{"compound": "CsZr3F13", "space_group": "P63mc", "system": "(10-11) surface", "method": "r2SCAN meta-GGA", "γ_surf [J/m²]": 0.31}
{"compound": "AsFeSe2Ti", "space_group": "P21/m", "method": "r2SCAN+rVV10", "density [g/cm³]": 5.96, "ΔE vs. competing phases [meV per atom]": 27, "cohesive energy [eV/atom]": 4.47, "Fermi-level density of states [per eV per atom]": 0.22}
{"compound": "B2O5Si", "space_group": "P3121", "system": "spin-unpolarized", "method": "r2SCAN+rVV10", "density [g/cm³]": 2.49, "cohesive energy [eV/atom]": 6.68}
{"compound": "BaBiFeMnO5", "space_group": "P4/nmm", "method": "r2SCAN+U", "average volume per atom [Å³ per atom]": 13.7}
{"compound": "AsLiMn", "space_group": "P4/nmm", "measured": "ordered moment = 3.72 μB (tetragonal, antiferromagnetic, for Mn, 1.6 K, neutron powder diffraction)", "method": "r2SCAN meta-GGA", "largest local moment [μ_B]": 3.80, "net magnetization [T]": 0.00}
{"compound": "manganous thiocyanate (Mn(SCN)2)", "space_group": "C2/m", "method": "r2SCAN+rVV10", "net magnetization per magnetic atom after relaxation of the spin directions [μ_B]": 0.00}
{"compound": "CoMg", "space_group": "P4/mmm", "method": "r2SCAN meta-GGA", "shear modulus of elasticity [GPa]": 51, "Young modulus [GPa]": 125}
{"compound": "BaCoPtO4", "space_group": "R3", "method": "r2SCAN+U", "largest local moment [μ_B]": 2.47, "net magnetization [T]": 0.04, "energy gain of the FM state over the most stable alternative spin configuration [meV per magnetic atom]": -47}